Q: What does rSCAN give for W₂Mo [Fmmm]?
A: The density of states N(E) averaged over approximately E_F ± 0.2 eV is 0.468 states/eV per atom.

Task: estimate the WC result for K₃Au₃Sb₂ [R3̄m].
Answer: calculated band-gap energy 1.1 eV

Q: What does HSE06+D3(BJ) give for S [P3₂21]?
A: The calculated direct band gap is 3.180 eV.

Q: What does GW (G₀W₀@PBE) give for macedonite (PbTiO₃) (+1% [001] uniaxial strain)?
A: The calculated band-gap energy is 3.5 eV.

Q: What does PBE give for GaSb-I?
A: The polycrystalline shear modulus in the Voigt-Reuss-Hill approximation is 29.26 GPa, the Young's modulus (Voigt–Reuss–Hill average) is 72.45 GPa, the C11 is 73.83 GPa, the C12 is 32.17 GPa, the C44 is 36.75 GPa and the Poisson's ratio ν_H in the Hill approximation is 0.238.
Measurements on it find a shear modulus of 34 GPa (polycrystal, 298 K), a Young's modulus of 76 GPa (sphalerite), a C11 of 88.5 GPa (single crystal, 298 K, adiabatic), a C12 of 40.4 GPa (single crystal, 298 K, adiabatic), a C44 of 43.16 GPa (298 K, ultrasonic wave velocities) and a Poisson's ratio of 0.248 (isotropic average of measured elastic constants).

Task: estimate the PET-OMAD-S (machine-learned potential) result for scheelite-type AgReO₄ (+2.4% (100) biaxial strain).
Answer: V/N 14 Å³ per atom
When unstrained AgReO4 (I41/a) is measured, the volume is 14.18 Å³/atom (297 K, diffraction).

Q: What does r2SCAN+rVV10 give for Cd₂SnSiN₄ [Pc] (+4.5% shear deformation between [010] and [001])?
A: The reciprocal of the direction-averaged inverse hole effective mass is 0.497 m₀.

Q: What does PBE give for PtNiSi₂ [Pmn2₁] (-1% (001) biaxial strain)?
A: The V/N is 14 Å³ per atom.

Q: What does PBEsol give for ZrSi₂GeO₈ [P1̄]?
A: The bulk modulus B is 249 GPa.

Task: estimate the PBE result for NbWO₄ [Cmmm] (at p = 4 GPa).
Answer: d_max from W to its first coordination shell 2.042 Å and volumetric change -1.498 %

Task: estimate the rev-vdW-DF2 result for ReWTe₄ [P6̄m2].
Answer: volumetric mass density 9.226 g/cc, mean nearest-neighbour (NN) spacing 2.720 Å, a-axis lattice constant 3.621 Å, lattice parameter c 13.96 Å and mean Re-site bond distance (CN = 6) 2.691 Å

Task: estimate the r2SCAN result for Mg2CdWO6 [Imm2] (remark: doubtful).
Answer: reciprocal of the direction-averaged inverse hole effective mass 1.242 m₀

Q: What does PBE+D3(BJ) give for Fe₄SeTe₃ [P4mm] (ε = -4.5% along [100], all other strain components zero)?
A: The density of states N(E) averaged over approximately E_F ± 0.2 eV is 0.609 states/eV per atom, the spin polarization P close to the Fermi level is 11.65 %, the largest atomic spin magnetic moment is 2.074 μ_B and the stress along the uniaxial loading direction (positive for tension) is -5.229 GPa.

Q: What does HSE06@PBE give for a sheet of SnSSe?
A: The calculated band-gap energy is 1.5 eV.

Task: estimate the B3LYP result for Sc₃In₂Al₃N₈ [Cm].
Answer: calculated direct band gap 3.523 eV

Q: What does AM05 give for AlIn₅P₆ [Cm]?
A: The reciprocal of the direction-averaged inverse hole effective mass is 0.157 m₀.

Q: What does HSE06@PBE give for a free-standing 2D crystal of HfZrS₄ (uniaxially strained by +2.4% along a shortest lattice vector)?
A: The valence band maximum below the vacuum level is 6.9 eV.

Q: What does RPBE give for GeSSe [C2] (C2 ordered phase) (remark: doubtful: it includes the strain energy of another functional's geometry)?
A: The energy per atom referenced to the I212121 atomic arrangement is 0.545 meV/atom.

Q: What does AM05 give for BP [P6̄m2] (P6̄m2 before relaxation) (remark: doubtful: it includes the strain energy of another functional's geometry)?
A: The E_f is 0.0 eV per atom.
Experiment gives BP (F-43m) a formation enthalpy of -115 kJ/mol (give or take 0.024, from β-rhombohedral boron and white phosphorus, at 298 K, by fluorine combustion calorimetry).

Q: What does PBEsol give for KAlF4 [I-4m2]?
A: The calculated band-gap energy is 6.4 eV.

Task: estimate the PBE result for Ti3NbO8 [P2/m] (-3% biaxial strain in the (100) plane) (remark: doubtful).
Answer: d_max from O to its first coordination shell 2.029 Å

Q: What does GLLB-SC give for Li₂WO₄ [Fd3̄m] (+2.4% (001) biaxial strain)?
A: The calculated band-gap energy is 7.1 eV.
In experiments on unstrained Li2WO4 (R-3), the optical gap is 4.1 eV (direct-transition Tauc fit, Kubelka-Munk Tauc plot).

Q: What does PBEsol give for CoNi₃GeSi [P3m1]?
A: The density of states N(E) averaged over approximately E_F ± 0.2 eV is 0.574 states/eV per atom, the ħω_p (directional average) is 4.641 eV, the free-carrier plasma energy in the ab plane is 5.257 eV, the Drude plasma frequency for light polarized along c is 3.057 eV, the directionally averaged resistivity–mean free path product is 10.60 10⁻¹⁶ Ω m² and the basal-plane ρλ is 8.557 10⁻¹⁶ Ω m².

Task: estimate the r2SCAN result for YGa3 [Pm-3m].
Answer: V/N 19 Å³ per atom